GaS, two-dimensional crystal, +1.2% in-plane biaxial strain
functional: LDA
CBM depth below vacuum: 4.53 eV

Si-I(110) surface, hydrogen-terminated film, 5.8 Å thick
functional: PBEsol
CBM depth below vacuum: 3.45 eV

SnGeSe2 in P21/m, sheet, 4 layers
functional: rev-vdW-DF2
CBM depth below vacuum: 4.21 eV

TaNbO5 in P21/m, (010) surface, 5.7 Å film
functional: PBEsol
CBM depth below vacuum: 3.94 eV

YSc₄N₅(100) surface in C2/m, slab thickness = 18.8 Å
functional: PBE
CBM depth below vacuum: 3.47 eV

Rh2S3, (0001) film, about 8 Å thick
functional: PBE
CBM depth below vacuum: 4.90 eV

LaCuOTe(100) surface in P4/nmm, slab thickness = 4.1 Å
functional: PBEsol
CBM depth below vacuum: 2.79 eV

PbFCl-type SrFCl(100) surface, slab thickness = 6.2 Å
functional: r2SCAN+D3(BJ)-ATM+SOC
CBM depth below vacuum: 1.38 eV

Hf₂SnS₆ in C2/m, two-dimensional crystal, 2-layer
functional: r2SCAN
CBM depth below vacuum: 5.54 eV

cubic LiI(110) surface, slab thickness = 4.3 Å
functional: r2SCAN+D3(BJ)
CBM depth below vacuum: 1.79 eV
lab value: LiI (Fm-3m): electron affinity 1.4 eV

ScZnInO4 in R3m, (11-20) surface, 3.4 Å film
functional: PBE
CBM depth below vacuum: 3.67 eV

BeZn2S2Se in P3m1, (11-20) surface, 7.5 Å film
functional: WC
CBM depth below vacuum: 3.32 eV

gamma-Y₂Si₂O₇(010) surface in P2₁/c, slab thickness = 5.4 Å
functional: r2SCAN
CBM depth below vacuum: 2.11 eV

ScAlN₂(11-20) surface in P3m1, slab thickness = 10.0 Å
functional: PBEsol
CBM depth below vacuum: 2.08 eV

TiPdSi₂(010) surface in Pmc2₁, slab thickness = 4.8 Å
functional: r2SCAN
CBM depth below vacuum: 4.48 eV

In₂GaAs₃(11-20) surface in P3m1, slab thickness = 8.6 Å
functional: PBE
CBM depth below vacuum: 4.07 eV

In₂GaAl₃N₆(10-10) surface in P31m, slab thickness = 4.9 Å
functional: PBE
CBM depth below vacuum: 4.21 eV

MgZn₃S₂Se₂(11-20) surface in P3m1, slab thickness = 6.0 Å
functional: r2SCAN+D3(BJ)-ATM
CBM depth below vacuum: 3.33 eV

GeSiO₄(100) surface in Pmn2₁, slab thickness = 5.5 Å
functional: PBE+D3(BJ)
CBM depth below vacuum: 4.91 eV

BiSbSeTe₂ in C2/m, two-dimensional crystal, 2-layer
functional: PBE+D3(BJ)
CBM depth below vacuum: 4.45 eV

BN, N_B (q = 0) in a sheet, simulation box of 32 atoms
functional: PBE
CBM depth below vacuum: 1.24 eV

cubic SrF2 in Fm-3m, (111) surface, 16.6 Å film
functional: r2SCAN
CBM depth below vacuum: 0.85 eV

BGaAlP3 in Imm2, (010) surface, 3.6 Å film
functional: PBE+D3
CBM depth below vacuum: 3.92 eV

PbI₂, Tl_Pb in a sheet, 1 of 12 replaced
functional: PBEsol
CBM depth below vacuum: 5.71 eV

LiGaSe₂(11-20) surface in R3m, slab thickness = 8.1 Å
functional: LDA
CBM depth below vacuum: 4.74 eV

zinc-blende HgSe(110) surface in F-43m, slab thickness = 6.7 Å
functional: PBEsol
CBM depth below vacuum: 4.76 eV

Ag₂Tl₂AsCl(100) surface in Pmn2₁, slab thickness = 6.9 Å
functional: PBE
CBM depth below vacuum: 3.61 eV

monoclinic Ga₂O₃(100) surface, slab thickness = 11.8 Å
functional: LDA
CBM depth below vacuum: 4.94 eV
lab value: electron affinity 4 eV (single crystal, (100) face, photoemission spectroscopy)

SnP(11-20) surface in P-3m1, slab thickness = 4.2 Å
functional: PBE
CBM depth below vacuum: 4.44 eV

Cd₃MgZn₂O₆(10-10) surface in P31m, slab thickness = 5.1 Å
functional: r2SCAN
CBM depth below vacuum: 4.27 eV

GaAl₂P₃(100) surface in I-4m2, slab thickness = 5.8 Å
functional: PBE
CBM depth below vacuum: 5.07 eV

In₅AlTe₆, two-dimensional crystal
functional: LDA
remark: doubtful
CBM depth below vacuum: 4.13 eV